HSE06 gives AcCd3N3 in P63/mmc a calculated electronic band gap of 0.14 eV. r²SCAN predicts that copper gold sulfide (CuAuS) in Cmme, no. 67 has a calculated electronic band gap of 1.80 eV. rev-vdW-DF2 predicts that NbS3 in P21/m has a calculated electronic band gap of 0.00 eV. In the lab, NbS3 (type II, P21/m) shows a band gap of 0.38 eV (Peierls gap 2Δ of the charge-density-wave state). HSE06 gives Ca5Sb2O2 in I4/mmm, no. 139 a calculated electronic band gap of 1.14 eV. HSE06 gives gallium bromide (GaBr3) in P63/mmc, no. 194 a calculated electronic band gap of 2.20 eV. HSE06 gives In2GeSiO6 in P312, no. 149 a calculated electronic band gap of 3.87 eV. HSE06 gives AgP6I in P-1 a calculated electronic band gap of 1.37 eV. r²SCAN predicts that lithium nickel oxide (LiNi3O4) in Pm-3m, no. 221 has a calculated electronic band gap of 0.00 eV. GW (G0W0@r2SCAN) predicts that CsPb2Ta3O10 in P4/mmm (start: r²SCAN) has a calculated electronic band gap of 3.55 eV. DD-r2SCANH with spin-orbit coupling gives Lu2Sn2O7 in Fd-3m a calculated electronic band gap of 5.51 eV. r2SCANh predicts that potassium calcium zinc telluride (K2CaZn2Te4) in C2/m, no. 12 has a calculated electronic band gap of 2.19 eV. HSE06 gives strontium yttrium rhodium oxide (Sr3YRhO6) in R-3c, no. 167 a calculated electronic band gap of 4.08 eV. HSE06 predicts that Na2TiO2S in C2/c, no. 15 has a calculated electronic band gap of 3.92 eV. DD-r2SCANH with spin-orbit coupling predicts that cesium lead oxide (Cs2Pb2O3) in I213, no. 199 has a calculated electronic band gap of 2.57 eV. r2SCAN+rVV10 predicts that antifluorite K2PtCl6 has a calculated electronic band gap of 1.95 eV. HSE06 with spin-orbit coupling predicts that I-Cu2WS4 in I-42m has a calculated electronic band gap of 2.31 eV. When it is measured, the band gap is 2.1 eV (powder, diffuse reflectance). r2SCAN+rVV10 predicts that MoAs in P-6m2 has a calculated electronic band gap of 0.00 eV. r2SCAN+rVV10 gives Cr2Se2IBr in Pmmm a calculated electronic band gap of 0.20 eV. HSE06 predicts that CuBC4N4 in P-43m, no. 215 has a calculated electronic band gap of 4.83 eV. HSE06 predicts that TaCCl in Pmmn, no. 59 has a calculated electronic band gap of 0.00 eV. HSE06 gives K3NaMo2O8 in C2/c a calculated electronic band gap of 5.97 eV. HSE06 predicts that BaPb2Br2F4 in I4/mmm, no. 139 has a calculated electronic band gap of 4.08 eV. HSE06+D3 gives ZrTiS6 in Pm a calculated electronic band gap of 1.45 eV. r²SCAN predicts that BaAlSn in P-6m2 has a calculated electronic band gap of 0.00 eV.